{"compound": "BeZnTe2", "space_group": "Cm", "method": "GGA-PBEsol", "volume [Å³ per atom]": 25}
{"compound": "Mo2AlSb3", "space_group": "P-4m2", "method": "r²SCAN", "volume [Å³ per atom]": 20}
{"compound": "TiSi2C3", "space_group": "Pmm2", "method": "r²SCAN", "volume [Å³ per atom]": 11}
{"compound": "Fe2Se3 (iron(III) selenide)", "space_group": "R-3c", "method": "PET-OMat-S (machine-learned potential)", "volume [Å³ per atom]": 16}
{"compound": "L12 AuNi3", "method": "MS-B86bl", "volume [Å³ per atom]": 12}
{"compound": "Ba2NiAuAs2", "space_group": "P-6m2", "method": "PET-OMat-S (machine-learned potential)", "volume [Å³ per atom]": 27}
{"compound": "BaSrLi4", "space_group": "Immm", "method": "MACE-MPA-0 (machine-learned potential)", "volume [Å³ per atom]": 36}
{"compound": "Ag2In2SeSTe2", "space_group": "P1", "method": "GGA-PBEsol", "volume [Å³ per atom]": 29}
{"compound": "SrZrSi2O7", "space_group": "C2", "method": "r2SCAN+D3(BJ)", "volume [Å³ per atom]": 13, "observed": "SrZrSi2O7 (P21/c): volume 13.28 Å³/atom (295 K, diffraction)"}
{"compound": "MnRu2Bi", "space_group": "Fm-3m", "method": "r2SCAN+rVV10", "volume [Å³ per atom]": 16}
{"compound": "Mn2B (dimanganese boride)", "space_group": "I4/mcm", "method": "r²SCAN", "volume [Å³ per atom]": 9, "observed": "volume 9.29 Å³/atom (diffraction)"}
{"compound": "Ta3Zn", "space_group": "Pm-3n", "method": "WC", "volume [Å³ per atom]": 17}
{"compound": "AlBNP", "space_group": "Pmc21", "system": "biaxially strained by +2% in the (001) plane", "method": "GGA-PBEsol", "volume [Å³ per atom]": 12}
{"compound": "Cd6Se2TeS3", "space_group": "P1", "method": "Stillinger-Weber (force field)", "volume [Å³ per atom]": 27}
{"compound": "AlCu", "space_group": "P6/mmm", "system": "under uniaxial strain of +2.4% in the [1-100] direction", "method": "SevenNet-0 (machine-learned potential)", "volume [Å³ per atom]": 16, "observed": "unstrained AlCu (C2/m): volume 14.03 Å³/atom (diffraction)"}
{"compound": "ZnAl2GeO6", "space_group": "R3", "method": "BLYP", "volume [Å³ per atom]": 10}